Compound & Space group & Case & Theory & Remark & Result & expt. \\
\hline
Mn3Ga & Fm-3m & - & LAK & not the ground state & net magnetization 2.8 μB/atom & Mn3Ga (cubic D0_3, Fm-3m): saturation moment per atom 0.133 μB (film, 300 K, on V-buffered MgO, possible atomic disorder) \\
Ge3Si6C5 & R3m, No. 160 & at 3 GPa & r2SCAN+rVV10 & - & average DOS within approximately ±0.4 eV of the Fermi level 0.228 states/eV per atom & - \\
Cs5AuO2Te & P4/mmm, No. 123 & +1.5% uniaxial strain along [001] & SevenNet-l3i5 (machine-learned potential) & - & strain energy 0.708 meV/atom; uniaxial tensile stress (negative in compression) 0.357 GPa & - \\
Cd2ZnTe3 & P3m1, No. 156 & - & DFT-r2SCAN & - & B_0 43 GPa & - \\
WVPd4 & P4/mmm, No. 123 & - & PET-OMat-S (machine-learned potential) & - & lowest ω_opt(Γ) (< 0 if imaginary) 63.16 1/cm & - \\
ordered Sn0.5Si2.5C & Pmm2, No. 25 & - & r2SCAN+rVV10 & doubtful: it includes the strain energy of another functional's geometry & heat of formation 0.5 eV atom⁻¹ & - \\
Pd7Ge & Fm-3m, No. 225 & +1.2% biaxial strain in the (001) plane & rSCAN & - & average DOS within approximately ±0.2 eV of the Fermi level 1.233 states/eV per atom & - \\
RuIr4Ni & Amm2, No. 38 & - & DFT-r2SCAN & - & average DOS within approximately ±0.2 eV of the Fermi level 1.252 states/eV per atom & - \\
PrPtPdIn & P63mc & - & PET-OMat-S (machine-learned potential) & - & heat of formation -0.8 eV atom⁻¹ & - \\
CuAsSe & Pbcn, No. 60 & - & DFT-HSE06 & doubtful: it includes the strain energy of another functional's geometry & heat of formation -0.2 eV atom⁻¹ & - \\
Hf7Mo & P4/mmm, No. 123 & - & DFT-r2SCAN & - & ρ 13.28 g/cm^3; nearest-neighbor distance averaged over all atoms 2.965 Å; a 4.860 Å; cell length c 7.121 Å; average distance from the Hf site to its first coordination shell 3.165 Å & - \\
TaW2N3 & R32, No. 155 & on the lattice of TaV2N3 & DFT-PBEsol & - & elastic tensor component C33 1140 GPa; elastic tensor component C44 269.5 GPa; Poisson's ratio from the Hill-averaged bulk and shear moduli 0.302; aggregate compressional wave velocity V_P 7.434 km/s; speed of sound (shear waves, polycrystal) 3.962 km/s; θ_D from the mean sound velocity 629.2 K & - \\
NaPuCO5 & P63/mmc & +1.2% biaxial strain in the (11-20) plane & PET-OMat-S (machine-learned potential) & - & volume 14 Å³ per atom & - \\
Zr2Au2C & R-3m, No. 166 & - & DFT-r2SCAN & - & average DOS within approximately ±0.2 eV of the Fermi level 0.401 states/eV per atom; G_Hill 60.01 GPa; VRH Young's modulus 157.7 GPa; elastic tensor component C11 210.9 GPa; elastic tensor component C12 85.65 GPa; elastic tensor component C13 111.8 GPa & - \\
TaMnPtRh & I-4m2, No. 119 & - & TM & doubtful: it includes the strain energy of another functional's geometry & heat of formation -0.5 eV atom⁻¹ & - \\
KTlI2 & R-3m & - & DFT-PBEsol & - & G_Hill 6.37 GPa; VRH Young's modulus 16.71 GPa; elastic tensor component C11 23.10 GPa; elastic tensor component C12 8.21 GPa; elastic tensor component C13 12.97 GPa & - \\
In3Al2Sb3As2 & Cm & -2% biaxial strain in the (001) plane & MACE-MPA-0 (machine-learned potential) & - & volume 30 Å³ per atom & - \\
ordered Fe3Al2.5Ga1.5 & Pm, No. 6 & - & DFT-HSE06 & - & computed energy band gap 0.0 eV & - \\
ordered Hf0.5Zr0.5I2Cl & C2, No. 5 & - & r2SCAN+D3(BJ) & - & volume 35 Å³ per atom & - \\
HgCd2SSe2 & Imm2, No. 44 & - & TPSS & - & heat of formation -0.4 eV atom⁻¹ & - \\
bismuth oxyselenide (Bi2O2Se) & Immm, No. 71 & on the lattice of Bi2O2S & DFT-PBEsol & doubtful & harmonic average of the effective mass of holes over crystal directions 0.548 m0 & unstrained Bi2O2Se (I4/mmm): hole mass 0.3 m_e (single crystal, transverse, ARPES) \\
NbAu2 & Immm, No. 71 & - & DFT-PBEsol & - & average DOS within approximately ±0.2 eV of the Fermi level 0.524 states/eV per atom; average electron speed at the Fermi level 4.198 10⁵ m/s & - \\
Na3CrO4 & I-42m, No. 121 & - & LAK & - & largest on-site spin moment 1.000 Bohr magnetons & - \\
orthorhombic cesium lead tribromide & - & -2.4% uniaxial strain along [010] & DFT-r2SCAN & - & energy at which optical absorption first reaches 10 per micrometre 4.208 eV; reflectance at 589 nm 12.53 %; RI at 589 nm 2.096; k (589 nm) 0.000; RI at 193 nm 1.260; k (193 nm) 1.483 & - \\
LaGd5IrSe2 & Amm2, No. 38 & - & MACE-MPA-0 (machine-learned potential) & without LO-TO splitting & maximum zone-center phonon frequency (no LO-TO splitting) 139 1/cm & - \\
La3Hg2Sn4 & C2/m, No. 12 & - & DFT-r2SCAN & - & ρ 8.050 g/cm^3; nearest-neighbor distance averaged over all atoms 2.960 Å; a 12.38 Å; unit cell dimension b 4.678 Å; cell length c 9.379 Å; conventional unit cell angle β 100.9 ° & - \\
C4H5Cl3O3 & P-1, No. 2 & at 6 GPa & r2SCAN+D3(BJ) & - & computed smallest direct gap 4.706 eV & - \\
Zn2ScPN4 & I-4, No. 82 & - & MACE-MPA-0 (machine-learned potential) & - & heat of formation -0.7 eV atom⁻¹ & - \\
Ni3Ag7 & C2/m, No. 12 & - & PET-OMat-S (machine-learned potential) & - & G_Hill 31.76 GPa; VRH Young's modulus 86.82 GPa; Poisson's ratio from the Hill-averaged bulk and shear moduli 0.367; aggregate compressional wave velocity V_P 3.905 km/s; speed of sound (shear waves, polycrystal) 1.790 km/s; θ_D from the mean sound velocity 240.4 K & - \\
V2Pd3Pt3 & Fmmm, No. 69 & - & WC & doubtful: it includes the strain energy of another functional's geometry & heat of formation -0.4 eV atom⁻¹ & - \\
YTaN2 & P3m1, No. 156 & P3m1 order with 25% unlike pairs & DFT-PBEsol & - & heat of formation -1.5 eV atom⁻¹ & - \\
CaMgCu2As2 & P-3m1, No. 164 & - & r2SCAN+D3(BJ) & doubtful: the gap is so narrow that the bands may be crossed or inverted & computed energy band gap 0.0 eV & - \\